Computed values

Formula & Space group & System & Functional & Remark & Result & experiment \\
\hline
monoclinic SnSi4Ge2C & No. 6 & +1% biaxial strain in the (001) plane & DFT (LDA) & - & average volume per atom 19 A^3/atom & - \\
Pt2Ni3 & R-3m & - & DFT-PBEsol & - & density of states N(E) averaged over approximately EF ± 0.2 eV 1.524 states/eV per atom; spin polarization around the Fermi energy -70.96 %; maximum site-projected spin moment 0.764 Bohr magnetons & - \\
cubic Mg6Ga2N & No. 225 & - & DFT-r2SCAN & - & ΔEf -0.3 eV atom⁻¹ & - \\
tetragonal KRb3Sr4Bi4 & No. 107 & +1.2% biaxial strain in the (001) plane & DFT-r2SCAN & without LO-TO splitting & highest-frequency Γ mode without LO–TO splitting 143 cm-1 & - \\
monoclinic MgZnPbSnS4 & No. 10 & +1.2% uniaxial strain along [010] & CHGNet 0.3.0 (machine-learned potential) & - & lowest zone-center optical phonon frequency (negative if imaginary) -52.56 cm-1 & - \\
Mg4RhPd2Au & R-3m & +2% uniaxial strain along [0001] & HISS+SOC & - & density of states N(E) averaged over approximately EF ± 0.2 eV 0.345 states/eV per atom; strain energy per atom 3.143 meV/atom; stress along the uniaxial loading direction (positive for tension) 3.046 GPa & - \\
hexagonal ScCuGe & No. 189 & - & DFT (LDA) & doubtful: it includes the strain energy of another functional's geometry & ΔEf -0.7 eV atom⁻¹ & - \\
cubic ScZrRuCo & No. 216 & on the lattice of ScZrRuIr & MS-B86bl & - & spin polarization around the Fermi energy 16.58 %; maximum site-projected spin moment 1.198 Bohr magnetons & - \\
Co6N & P-31m & - & DFT-PBEsol & - & lowest zone-center optical phonon frequency (negative if imaginary) 141.4 cm-1 & - \\
Nb2CSb MAX phase & - & - & DFT-PBEsol & - & lowest zone-center optical phonon frequency (negative if imaginary) 85.25 cm-1 & - \\
monoclinic SnPbGe3Si3 & No. 6 & -0.8% biaxial strain in the (001) plane & DFT-PBEsol & - & average volume per atom 25 A^3/atom & - \\
Mg4NbBiN6 & Cm & - & DFT-r2SCAN & - & CBM effective mass 0.52 m_e & - \\
Mg2CdO3 & Immm & - & DFT-r2SCAN & - & average volume per atom 11 A^3/atom & - \\
rhombohedral potassium azide & No. 166 & - & mBEEF & - & directionally averaged hole effective mass (harmonic mean) 2.462 m_e & - \\
monoclinic tungsten diarsenide & No. 12 & -1.2% biaxial strain in the (010) plane & DFT-r2SCAN & - & length of lattice vector a 8.964 angstrom; lattice parameter b 3.383 angstrom; cell length c 7.622 angstrom; ρ 11.01 g/cm3; average nearest-neighbour interatomic distance 2.526 angstrom; d_min(As–first shell) 2.405 angstrom & WAs2 (C2/m): a = 9.079, b = 3.318, c = 7.692 Å (on the paper's own axes) \\
tetragonal BaPt2Ga2 & No. 139 & - & DFT-HSE06 & - & density of states N(E) averaged over approximately EF ± 0.2 eV 0.445 states/eV per atom & - \\
tetragonal Y5Zn & No. 123 & - & DFT-PBEsol & - & average volume per atom 28 A^3/atom & - \\
Ca3Sc2Os & P4/mmm & - & DFT-r2SCAN & - & ρ 3.875 g/cm3; average nearest-neighbour interatomic distance 3.075 angstrom; length of lattice vector a 3.352 angstrom; cell length c 15.27 angstrom; mean bond length between the Ca site and its 12 nearest neighbours 3.730 angstrom & - \\
V2Pd & Fmmm & - & PET-OMat-S (machine-learned potential) & - & ΔEf -0.2 eV atom⁻¹ & - \\
triclinic Cu3AgIn2 & No. 1 & - & DFT-PBEsol & - & density of states N(E) averaged over approximately EF ± 0.4 eV 0.218 states/eV per atom; highest Γ-point phonon frequency of the simulation cell 293.7 cm-1 & - \\
trigonal VBrCl & No. 156 & - & r2SCAN+D3(BJ) & not the ground state & total magnetic moment per atom 1.0 μ_B/atom & - \\
trigonal KGeO6I & No. 149 & - & DFT-r2SCAN & - & static dielectric constant 7 & - \\
rhombohedral Na7TaO6 & No. 146 & - & DFT-PBEsol & - & lowest zone-center optical phonon frequency (negative if imaginary) 71.17 cm-1; average high-frequency dielectric constant 3.333; static refractive index n(0) averaged over directions 1.826; extraordinary minus ordinary refractive index -0.023 & - \\
4H-silicon carbide & - & - & DFT-PBEsol & - & lowest zone-center optical phonon frequency (negative if imaginary) 187.8 cm-1; lattice thermal conductivity at 300 K, averaged over x, y and z 414.7 W/(m K); in-plane (⊥ c) lattice thermal conductivity at 300 K 443.3 W/(m K); c-axis κ_lat at 300 K 357.4 W/(m K); isotropic average of the lattice thermal conductivity tensor at 300 K in the absence of isotopic disorder 467.6 W/(m K) & thermal conductivity 5 W/(cm K) (4H), thermal conductivity 4.8 W/(cm K) (4H, single crystal, 5e+15 carriers per cm³, in the basal plane, 298 K, n-type, steady-state temperature difference), thermal conductivity 345 W/(m K) (4H, single crystal, along c, 300 K, semi-insulating) \\
monoclinic Ga2AlB2P5 & No. 8 & - & r2SCANh+SOC & - & average volume per atom 16 A^3/atom & - \\
HCl & Cmc21 & at 1 GPa & HSE06+D3 & - & calculated energy gap 7.4 eV & - \\
trigonal Si2CGe & No. 156 & +0.8% biaxial strain in the (0001) plane & PET-OMat-S (machine-learned potential) & - & strain energy per atom 0.915 meV/atom; mean biaxial stress (tension positive) 1.204 GPa & - \\
VAu & P21/m & - & AM05 & doubtful: it includes the strain energy of another functional's geometry & ΔEf 0.0 eV atom⁻¹ & - \\
cubic NaScRuH6 & No. 216 & on the lattice of NaYRuH6 & DFT-PBEsol & without LO-TO splitting & highest-frequency Γ mode without LO–TO splitting 1842 cm-1 & - \\
orthorhombic Ir2In2B & No. 71 & - & HSE12 & - & average volume per atom 16 A^3/atom & - \\
NaAgIn2S4 & I-4 & on the lattice of NaAgGa2S4 & DD-RSH-CAM & - & calculated direct band gap 3.052 eV & - \\
omega-phase titanium & - & - & DFT-r2SCAN & - & average volume per atom 17 A^3/atom & Ti (P63/mmc): volume 17.66 Å³/atom (diffraction) \\